Computed values

When Mg3Cd3Zn2O8 in Amm2 is calculated with DD-r²SCANH, the computed widest gap near the Fermi level is 2.936 eV and the computed gap between filled and empty levels is 2.936 eV.
We ran hybrid DFT (HSE06) on substitutional selenium on the sulfur site (3-fold site) in Chevrel-phase Mo3S4 (1 in 16) (remark: doubtful: it includes the strain energy of another functional's geometry) and found that its substitution energy is 0.2 eV.
When Co4Ta in I4/m is calculated with DFT-PBEsol, the net magnetic moment is 0.7 μB per atom.
We ran rVV10 on a sheet of UO2Br in Cmcm (1 layer) and found that its cleavage energy is 0.3 J/m².
When the (10-10) surface of AlZn2Pd6La3 in P-3m1 (14.7 Å film) is calculated with WC (remark: doubtful: it includes the strain energy of another functional's geometry), the surface energy is 1.0 J/m².
When the (11-20) surface of Hf2ZrC2N in P-3m1 (4.9 Å film) is calculated with hybrid DFT (HSE06), the work function is 3.4 eV.
When the (11-20) surface of Tl2YNaCl6 in R-3 (3.8 Å film) is calculated with PET-OMat-S (machine-learned potential), the surface energy is 0.3 J/m².
When a neutral vacant cadmium site (site 1 of 2) in BiCd2YO6 in R3 (40-atom cell) is calculated with DFT (LDA), the net spin moment of the cell is 1.997 μB and the largest spin moment on one atom is 0.188 μB.
We ran rev-vdW-DF2 on a sheet of 2H-tungsten disulfide (4 layers) and found that its electron affinity is 4.3 eV. In the lab, WS2 (R3m) shows an electron affinity of 3.62 eV (film, 1 layer, inverse photoemission with UPS).
When a sheet of alpha-SnO in P4/nmm (1 layer) is calculated with r²SCAN+D3(BJ), the electron affinity is 2.4 eV. In experiments on SnO (P4/nmm), the electron affinity is 3.8 eV (printed film about 4 nm thick, UPS).
We ran DFT-PBEsol on the (10-10) surface of Al3CoTa2 in P63/mmc (8.8 Å film) and found that its surface energy is 2.2 J/m².
We ran DFT (r2SCAN) on neutral germanium on the silicon site (next to 3 Ge and 1 Si) in Ge7Si3C4 in Cm (42-atom cell) and found that its density of states within about 0.4 eV of the Fermi level is 0.139 states/eV per atom.
We ran DFT (r2SCAN) on a neutral hydrogen interstitial in Pt4Si in P4/nmm (40-atom cell) and found that its largest shift of a host atom is 0.038 Å.
When the (001) surface of Cu4Au5 in I4/mmm (7.3 Å film) is calculated with DFT (r2SCAN), the surface energy is 1.3 J/m².
We ran DFT-PBEsol on the (010) surface of Cd3Mg2S2Se3 in Cm (8.4 Å film) and found that its surface energy is 0.4 J/m².
When Pd4Si in Fdd2 is calculated with r²SCAN+D3(BJ)-ATM, the density of states within about 0.4 eV of the Fermi level is 0.421 states/eV per atom.
We ran r²SCAN+D3(BJ)-ATM on the (110) surface of Pd5Rh in P4/mmm (3.9 Å film) (remark: doubtful) and found that its density of states within about 0.2 eV of the Fermi level is 1.932 states/eV per atom.
When the (110) surface of Sc2IrCo in Fm-3m (11.1 Å film) is calculated with DFT (r2SCAN), the surface energy is 2.0 J/m².
We ran DFT (r2SCAN) on neutral silver on the germanium site in InAgGeO4 in I-4 (28-atom cell) and found that its computed widest gap near the Fermi level is 0.645 eV and its computed gap between filled and empty levels is 0.000 eV.
We ran mTASK on PdCs2H2 in Pnnm and found that its computed smallest direct gap is 3.584 eV.
We ran hybrid DFT (HSE06) on the (110) surface of Mn2RuSn in F-43m (6.4 Å film) (remark: doubtful: it includes the strain energy of another functional's geometry) and found that its surface energy is 1.2 J/m².
We ran optPBE-vdW on substitutional bismuth on the tellurium site in Li8N2Te in I41md (1 in 4) and found that its substitution energy is 2.2 eV.
When the (110) surface of ReMoS2Te2 in Imm2 (15.0 Å film) is calculated with DFT (LDA), the work function is 4.8 eV.
When the (110) surface of AgCaSr in C2/m (12.1 Å film) is calculated with DFT (r2SCAN), the computed band gap is 0.0 eV.